As<sub>3</sub>CdGa<sub>3</sub>S<sub>2</sub>Zn [Pmn2<sub>1</sub>, No. 31] by HSE06 with spin-orbit coupling => density-of-states mass of the n side's electrons 0.13 mₑ, calculated excess of its least direct gap over that gap 0.00 eV
CMo<sub>2</sub>Os<sub>7</sub> [P-6m2, No. 187] by r2SCAN meta-GGA => shear modulus 232 GPa, Young's modulus 582 GPa
Ca<sub>4</sub>Pb<sub>3</sub>Tl [R-3m, No. 166] by r2SCAN meta-GGA => net moment 0.00 μB/atom
MgO<sub>3</sub>Si post-perovskite [Cmcm, No. 63] by Boltzmann equation in r2SCAN => share of the lattice thermal conductivity that is tunnelling between modes at 300 K by the Boltzmann equation in r2SCAN 4.05 %, ratio of the best direction's lattice thermal conductivity to the worst's at 300 K by the Boltzmann equation in r2SCAN 2.56, lattice thermal conductivity in its worst direction at 300 K by the Boltzmann equation in r2SCAN 9.96 W/(m K), mean width of the phonons, as a share of their frequency, at 300 K by the Boltzmann equation in r2SCAN 1.72 %, mean lattice thermal conductivity in r2SCAN at 300 K 17.1 W/(m K); vs expt.: MgO3Si (enstatite, Pbca): thermal conductivity 4.34 W/(m K) (293 K)
HfS<sub>3</sub> [P2<sub>1</sub>/m, No. 11] by r2SCAN+rVV10 => volume 20.4 Å³/atom
Ru<sub>3</sub>V [Pm-3m, No. 221], (111) surface plane by DFT (PBEsol) => surface energy 2.56 J/m2
Ca<sub>7</sub>Cl<sub>28</sub>Ge<sub>4</sub> [P-1, No. 2] by HSE06 hybrid DFT => calculated band gap 5.02 eV
AsGeLiO<sub>5</sub> [P-1, No. 2] by r2SCAN meta-GGA => shear modulus 38 GPa, Young's modulus 99 GPa
O<sub>2</sub>V [P4/nmm, No. 129] by r2SCAN+D4 => net moment 0.00 μB/atom
TiPdPb [I-4c2], (310) surface by r2SCAN meta-GGA (remark: perhaps lowered by a distortion) => surface energy 1.12 J/m2
PdO2 [Pnnm] by rev-vdW-DF2 => density 7.23 g/cm³, energy above competing phases -29 meV/atom; vs expt.: PdO2 (rutile, P42/mnm): density 7.44 g/cm³ (powder, pycnometric)
MoO<sub>4</sub>Pb [I4<sub>1</sub>/amd, No. 141], temperature: 900, bands: hse06, carriers: electrons, doping: 19 by perturbation theory (r2SCAN) => electronic permittivity, as AMSET was given it 4.1
spinel ZnGa2O4 [Fd-3m] by HSE06 hybrid DFT => density-of-states mass of the electrons in HSE06 0.28 mₑ, complexity factor of the electrons in HSE06 1, electron mass in HSE06, in the lightest direction 0.28 mₑ, electron mass in HSE06, in the heaviest direction 0.28 mₑ, assured complexity factor of the electrons in HSE06 1, assured density-of-states mass of the electrons in HSE06 0.28 mₑ
AgO<sub>3</sub>Sr<sub>2</sub> [Cmcm, No. 63] by r2SCAN with independent particles and HSE06's gap, where absorption reaches 1 per μm (remark: by direct transitions alone, 0.04 eV above the indirect gap) => photon energy at which absorption reaches 1 per μm 1.98 eV
SrCrRhO4 [Pnma] by HSE06 hybrid DFT => calculated least direct gap 3.21 eV
CaO<sub>3</sub>Pt [R-3, No. 148] by r2SCAN, at 300 K with vibrations => volume at 300 K with vibrations by r2SCAN 12.86 Å³ per atom; vs expt.: CaO3Pt (Cmcm): volume 11.40 Å³/atom (diffraction)